Simulation summary

Within DFT-r2SCAN, Cs1 O3 Rb5 [No. 38] is found to have a magnetic moment of 0.00 μB per atom.
Within r²SCAN+U, F8 Fe2 Mn3 O2 [No. 4] (remark: the magnetic order is undecided) is found to have a largest atomic moment of 4.23 μB, a magnetisation of 0.00 T and a lead of parallel spins over the best other order of -100 meV per magnetic atom.
Within r²SCAN+rVV10, As1 Cl7 [No. 160] is found to have a formation energy of -0.45 eV per atom.
Cl8 Cr1 Fr4 In1 [No. 65] was studied in r²SCAN+U, where its density equals 4.42 g/cm³ and its energy above competing phases equals 32 meV/atom.
B1 Eu1 Li2 O4 [No. 121] was studied in DFT-r2SCAN, where its formation energy equals -2.60 eV per atom.
CoO(OH) (cobalt(III) oxyhydroxide) [No. 186] was studied in r²SCAN+rVV10, where its magnetic moment equals 0.00 μB per atom.
CaB2O4 (calcium metaborate) [No. 40] (treated as non-magnetic) was studied in DFT-PBE, where its volume equals 10.4 Å³ per atom. Experimentally, CaB2O4 (Pccn) has a volume of 10.35 Å³/atom (diffraction).
Within r²SCAN+rVV10, RbNbO3 (rubidium niobate) [No. 99] is found to have a formation energy of -2.76 eV per atom.
Within r²SCAN+rVV10, rocksalt scandium monoselenide is found to have a formation energy of -1.83 eV per atom.
Within DFT-r2SCAN, MoMnP2 [P63/mmc] is found to have a formation energy of -0.63 eV per atom.
Au2 Hg1 Rb2 [No. 72] was studied in DFT-PBE, where its formation energy equals -0.24 eV per atom.
Al1 Pd2 Si1 [No. 4] was studied in DFT-r2SCAN, where its magnetic moment equals 0.00 μB per atom.
LuCuAu [Imm2] was studied in DFT-r2SCAN, where its formation energy equals -0.58 eV per atom.
Hf3NiRh2As3 [P3m1] was studied in DFT-r2SCAN, where its magnetic moment equals 0.00 μB per atom.
Within r²SCAN+rVV10, ThCl2F2 [Immm] is found to have a calculated least direct gap of 4.33 eV.
Within DFT-r2SCAN, B6 Cr1 Ta1 Ti1 [No. 187] is found to have a formation energy of -0.74 eV per atom.
Within DFT-r2SCAN, Cs2U2O7 (cesium diuranate) [No. 12] is found to have a density of 6.48 g/cm³ and a cohesive energy of 5.96 eV/atom.
Cs2PdBr6 [P-3m1] was studied in HSEsol, where its calculated band gap equals 1.88 eV. Experimentally, Cs2PdBr6 (vacancy-ordered perovskite, Fm-3m) has a band gap of 1.6 eV (direct).
V3Co3Ni2Pt4 [I-4m2] was studied in DFT-r2SCAN, where its magnetic moment equals 0.41 μB per atom.
Within r²SCAN+rVV10, RbCaSb [P4/nmm] is found to have a calculated least direct gap of 2.19 eV.
Within HSEsol, Sr2MgO2I2 [I4/mmm] is found to have a calculated band gap of 5.17 eV.
Within DFT-r2SCAN, F1 Ga1 Li1 O4 P1 [No. 2] is found to have a formation energy of -2.53 eV per atom.
Within DFT-PBE, Pt4 Si4 Zr3 [No. 71] is found to have a volume of 16.5 Å³ per atom.
Within DFT-r2SCAN, 9R perovskite barium metasilicate is found to have an electronic permittivity by r2SCAN of 3.66.